- B1 CaO, uniaxial strain ∥ [110]: +0.8%: rigid-ion Morse (force field) volume per atom 13.6 Å3/atom; vs measured: unstrained CaO (Fm-3m): volume 13.97 Å³/atom (293 K, diffraction)
- VPd2 in Cmcm: DFT (PBEsol) volume per atom 14.0 Å3/atom; vs measured: VPd2 (Immm): volume 14.18 Å³/atom (diffraction)
- Cd2 Mg1 Se2 Te1 in Cm, no. 8: r2SCAN+rVV10 volume per atom 29.8 Å3/atom
- O4 Si1 Zn2 in I-42m, no. 121, under 12 GPa: DFT (PBEsol) lowest zone-center optical phonon frequency (negative if imaginary) 143.4 cm^-1, lattice thermal conductivity (κ_xx + κ_yy + κ_zz)/3 at 300 K 9.875 W/m-K, in-plane (⊥ c) lattice thermal conductivity at 300 K 8.029 W/m-K, directionally averaged lattice thermal conductivity at 300 K without isotope scattering 10.09 W/m-K
- Mo1 Ta1 W2 in Fm-3m, no. 225: optB88-vdW Poisson's ratio (Hill) 0.319, polycrystalline longitudinal sound velocity 5.051 km/s, transverse sound velocity v_t of the polycrystalline aggregate 2.607 km/s, θ_D from the mean sound velocity 341.5 K
- Ag2 La2 N3 O1 in Pm, no. 6: r2SCAN meta-GGA (remark: without LO-TO splitting) maximum zone-center phonon frequency (no LO-TO splitting) 520 cm^-1
- Ir1 Na1 Te2 in P-3m1, no. 164: r2SCANh computed minimum direct band gap 1.595 eV
- Ta1 Ti5 in P-1, no. 2: r2SCAN meta-GGA lowest zone-center optical phonon frequency (negative if imaginary) -75.33 cm^-1